First-principles data

AgBeAlTe3 [Cc, no. 9], carriers: holes / HSE06 / HSE06 hole effective mass along the lightest direction 0.45 m₀ / largest principal hole effective mass (HSE06) 0.78 m₀ / assured DOS mass m_d* for holes from HSE06 0.59 m₀ / hole Fermi surface complexity factor (HSE06) 1.0 / assured hole Fermi surface complexity factor (HSE06) 1.0 / HSE06 minimum direct VB1–VB2 splitting near the VBM 0.01 eV
TiGeSb [P4/nmm, no. 129] / r2SCAN / shear modulus 86 GPa / Young's modulus 203 GPa
Cu2AuTaTe4 [P-42m, no. 111] / r2SCAN+rVV10 / volume per atom 27 A^3/atom
Ta4BC3 [Cmcm, no. 63] / r2SCAN / volume per atom 11 A^3/atom
CsMgTeBr [P-42m, no. 111] / r2SCAN+U, scaled to measurement / r²SCAN+U emission energy E_em of Mn²⁺ 2.34 eV
RbB5C [P4/m] / HSE06 / theoretical minimum vertical gap between the valence and conduction bands 1.82 eV / theoretical energy gap including spin-orbit interaction 1.78 eV
LiVO2(OH)2 [C2] / HSE06 / theoretical band gap 5.3 eV
(100)-oriented Th4Ge3Bi surface [Pm-3m, no. 221] / r2SCAN (remark: on the ThGe side of (100), N next to Th, H to Ge and Th) / activation barrier E_a for NH3(ads) dissociation calculated with the r2SCAN functional 0.88 eV / energy of the NH3 dissociation transition state with the r2SCAN functional -0.16 eV / r2SCAN dissociative adsorption energy of NH3 (adjacent fragments) -0.87 eV
Fe4AlSi3 [P4/mmm, no. 123], hydrogen in an interstitial position (H_i) / r2SCAN / E_bind (single H interstitial) -1.03 eV / volume change on inserting one H atom 2.9 Å3 / net spin moment change of the simulation cell after inserting one hydrogen atom 0.00 μ_B
ScInGaO2 [R-3m, no. 166] / r2SCAN / volume per atom 16 A^3/atom
CsLa8Zn4Ge3AsO9 [P21/m, no. 11] / r2SCAN / weighted surface energy of the Wulff shape 0.61 J/m² / fraction of the Wulff shape covered by the predominant {hkl} family 52 % / Wulff shape flatness 2.15 / elongation ratio of the Wulff shape 1 / sphericity of the Wulff shape 0.81 / formation energy of a 5 nm nanoparticle -2.279 eV per atom
Zn2Ge3O8 [P4332] / r2SCAN / compression modulus 163 GPa
Ti3VO6 [Pc, no. 7] / r2SCAN / largest atomic magnetic moment 1.75 μ_B / volume magnetization μ_0M 0.00 T / magnitude of the spin polarisation P at the Fermi energy 0.00 % / lowest energy among non-FM spin configurations, referenced to FM -36 meV per magnetic atom
Ti6GaC5Sb [P3m1] / r2SCAN / weighted surface energy of the Wulff shape 0.91 J/m² / fraction of the Wulff shape covered by the predominant {hkl} family 63 % / Wulff shape flatness 3.45 / elongation ratio of the Wulff shape 1 / sphericity of the Wulff shape 0.68 / formation energy of a 5 nm nanoparticle -0.719 eV per atom
(011)-oriented Mn2Os3Si surface [Immm, no. 71] / r2SCAN / vacuum work function 4.4 eV
Co4GeP3 [P21/m, no. 11] / r2SCAN / compression modulus 195 GPa
(3-2-12)-oriented Co2Ni2Ga3 surface [R3, no. 146], slab: large / r2SCAN / meta-GGA (r2SCAN) adsorption energy for *H -0.73 eV / meta-GGA (r2SCAN) adsorption energy for *S -1.86 eV / r2SCAN adsorption energy of H relative to that of S 1.12 eV
Ti5Nb3B8C4 [R3m, no. 160], non-spin-polarized / r2SCAN / volume per atom 9 A^3/atom
Ca5Cu4AuN5 [P42/m, no. 84] / r2SCAN / net magnetization 0.0 μ_B/atom
Y6Mg5Si4 [Immm], (110) surface / r2SCAN / vacuum work function 3.6 eV
(10-2)-oriented Cu2HfI6 surface [P21/c, no. 14] / r2SCAN+rVV10 / E_surf 0.2 J/m²
La2NS [R-3m, no. 166] / r2SCAN / net magnetization 0.0 μ_B/atom
ZnIr2S4 [C2/m, no. 12] / r2SCAN / ρ 7.93 g/cm³ / energy above the lowest-energy combination of other phases 173 meV per atom / cohesion energy 4.40 eV per atom
Zr5ZnSb2 [C2, no. 5] / r2SCAN+rVV10 / ρ 7.49 g/cm³ / energy above the lowest-energy combination of other phases 29 meV per atom / cohesion energy 5.31 eV per atom / total density of states (TDOS) at E_F 0.58 per eV per atom
Cu3VO4 [C2/c] / r2SCAN+U / theoretical minimum vertical gap between the valence and conduction bands 0.64 eV; vs measured: Cu3VO4 (I-42m): optical gap 1.17 eV (roughly, at an unstated temperature, by diffuse reflectance, on a powder)
Ca3InTe4 [P4/nmm, no. 129] / r2SCAN / net magnetization 0.0 μ_B/atom
Ba4Nd4Cd4HI [I-4, no. 82] / a learned potential, on a structure that the potential relaxed and DFT didn't / MLIP-relaxed volume (no DFT relaxation) 35.85 A^3/atom / ΔE_f with both energy and relaxation from an ML potential instead of DFT -0.386 eV per atom / MLP-predicted formation energy with respect to competing phases for a structure relaxed by the MLP only, without DFT 117 meV per atom
TlAsS2 [R-3, no. 148] / HSE06 / E_f -0.3 eV per atom
La3N4H3 [R3m, no. 160] / r2SCAN / shear modulus 29 GPa / Young's modulus 79 GPa
MnN [F-43m] / r2SCAN+rVV10 / theoretical band gap 0.0 eV
β-TeO3 / mBJ / theoretical mBJ band gap 2.67 eV; vs measured: band gap 3.25 eV (VF3-type rhombohedral (phase I, beta-TeO3), powder)
GaIr2O6 [P321] / r2SCAN (remark: the magnetic order is undecided) / largest atomic magnetic moment 0.54 μ_B / volume magnetization μ_0M 0.00 T / magnitude of the spin polarisation P at the Fermi energy 0.00 % / lowest energy among non-FM spin configurations, referenced to FM -2 meV per magnetic atom